First-principles data

- Mn2MoN (R3m), +2% biaxial strain in the (11-20) plane, other dimensions held: hybrid DFT (HSE06) mean density of states in a window of roughly ±0.2 eV centred on E_F 0.416 states/eV per atom, spin polarisation of the electronic states near the Fermi level -1.11 %, largest atomic spin magnetic moment 3.099 μB
- ScNb3C2P2 (P3m1): MACE-MPA-0 (machine-learned potential) formation energy per atom -0.85 eV atom⁻¹
- MgPbZnSe3 (P3m1): DFT (r2SCAN) electron effective mass m* 0.24 m0
- Hf2V3Rh (R-3m): hybrid DFT (HSE06) computed E_g 0.00 eV
- Ni3N (P6322), +2% biaxial strain in the (10-10) plane: hybrid DFT (HSE06) mean density of states in a window of roughly ±0.2 eV centred on E_F 0.350 states/eV per atom, strain energy 7.254 meV per atom, average in-plane stress (tensile positive) 5.929 GPa
- RbPbAs (P6_3mc): hybrid DFT (HSE06) unit-cell parameter a 4.320 Å, length of lattice vector c 13.26 Å, mass density 5.695 g/cm^3, mean nearest-neighbour (NN) spacing 3.013 Å
- HfCo2Sn (P4_2/mmc): PET-OMat-S (machine-learned potential) shear modulus (VRH average) 61.57 GPa, Young's modulus (Voigt–Reuss–Hill average) 160.1 GPa, maximum zone-centre vibrational frequency of the computational cell 204.5 cm^-1, energy difference ΔE with respect to the Fm-3m ordered configuration 145.7 meV per atom, Poisson's ratio (Hill) 0.300, v_L (polycrystal) 4.419 km s⁻¹
- Pb4SSe2Te (I-42m): TM computed E_g 0.35 eV
- WNi4Ag3 (I4/mmm): DFT-PBEsol volume per atom 13.3 Å^3/atom
- YLuSi2 (Amm2): DFT-PBEsol mean density of states in a window of roughly ±0.2 eV centred on E_F 0.494 states/eV per atom, mean magnitude of the group velocity on the Fermi surface 4.661 10⁵ m/s, shear modulus (VRH average) 69.57 GPa, Young's modulus (Voigt–Reuss–Hill average) 169.2 GPa, Poisson's ratio (Hill) 0.216, v_L (polycrystal) 5.408 km s⁻¹
- Sc4IrAg2Zn (R-3m): BEEF-vdW mean density of states in a window of roughly ±0.2 eV centred on E_F 0.745 states/eV per atom
- Ti2ZnN (R-3m), +0.8% uniaxial strain along [1-100]: DFT (r2SCAN) length of lattice vector c 19.93 Å, mass density 5.585 g/cm^3, mean nearest-neighbour (NN) spacing 2.252 Å, minimum first-shell distance around Ti 2.074 Å, largest Ti–ligand distance in the first coordination shell 2.084 Å, ⟨ε_⊥⟩ -0.191 %
- Sr2TaO4 (I4/mmm), -1.5% [100] uniaxial strain: DFT (r2SCAN) mean density of states in a window of roughly ±0.2 eV centred on E_F 0.359 states/eV per atom, strain energy 3.145 meV per atom, longitudinal stress in uniaxial tension (+) or compression (−) -4.284 GPa
- Ta4PdCu (P4/mmm): DFT (r2SCAN) (remark: doubtful) mean density of states in a window of roughly ±0.2 eV centred on E_F 0.996 states/eV per atom
- Pb2MgZnTe4 (Pmmm): DFT (LDA) mean density of states in a window of roughly ±0.2 eV centred on E_F 0.254 states/eV per atom
- Al6N2P3As (P3m1): Hartree-Fock computed direct band gap 5.981 eV
- Pt5Pd2Zn (I4/mmm): PBEsol+DMFT maximum dynamically screened moment of a d shell in the paramagnetic state 0.045 μB, maximum instantaneous local moment of a d shell 0.732 μB, QP mass enhancement 1.027
- MgHf2Ni4Al (P312): PET-OMat-S (machine-learned potential) bulk elastic modulus 137 GPa
- W2AlC (P6_3/mmc): DFT-PBEsol volume per atom 13.1 Å^3/atom
- zinc-blende SiGe, +2% [001] uniaxial strain: OFR2 volume per atom 21.3 Å^3/atom
- scandium polonide (P6_3/mmc): rev-vdW-DF2 volume per atom 28.1 Å^3/atom; vs experiment: volume 26.50 Å³/atom (diffraction)
- K2LiBi (Cmcm): hybrid DFT (HSE06) computed direct band gap 0.965 eV
- Sr2PtNiO6 (R-3), -1.5% biaxial strain parallel to (11-20): DFT (r2SCAN) length of lattice vector c 12.90 Å, mass density 7.524 g/cm^3, mean nearest-neighbour (NN) spacing 2.031 Å, minimum first-shell distance around O 1.907 Å, largest O–ligand distance in the first coordination shell 2.021 Å, ε_zz (z normal to the (11-20) plane) 1.494 %
- In3Al3N2As4 (P3m1): DFT-PBEsol formation energy per atom -0.12 eV atom⁻¹
- Ga4SeTe5 (Imm2): SevenNet-l3i5 (machine-learned potential) formation energy per atom -0.18 eV atom⁻¹
- ScGeIO6 (P312): DFT-PBEsol (remark: doubtful: two programs disagree under PBEsol) reflectance (589 nm) 12.16 %, n at 589 nm 2.042, optical extinction coefficient at a wavelength of 589 nm 0.209, n at 193 nm 2.448
- Mg2AlSbN4 (Pmn2_1), +1.5% [001] uniaxial strain: DFT-PBEsol hole effective mass (harmonic mean over directions) 1.365 m0, strain energy 1.723 meV per atom, longitudinal stress in uniaxial tension (+) or compression (−) 3.058 GPa
- 6H-silicon carbide (P6_3mc), under +3.6% shear between [11-20] and [1-100]: DFT (LDA) hole effective mass (harmonic mean over directions) 0.691 m0; vs experiment: SiC (6H, P63mc): hole mass 1 m_e (p-type, Hall measurements)
- SrPtO3 (Imma): BLYP (remark: doubtful: the gap is so narrow that the bands may be inverted) electron effective mass m* 3.28 m0
- Na2CaBe2F8 (R-3m): DFT (r2SCAN) formation energy per atom -3.55 eV atom⁻¹
- CsZnP (P-6m2): mTASK (remark: doubtful) hole effective mass (harmonic mean over directions) 0.260 m0
- ScV2 (P6/mmm), +3% biaxial strain parallel to (0001): DFT-PBEsol mean density of states in a window of roughly ±0.2 eV centred on E_F 1.084 states/eV per atom, mean magnitude of the group velocity on the Fermi surface 2.601 10⁵ m/s, strain energy 20.97 meV per atom, average in-plane stress (tensile positive) 6.958 GPa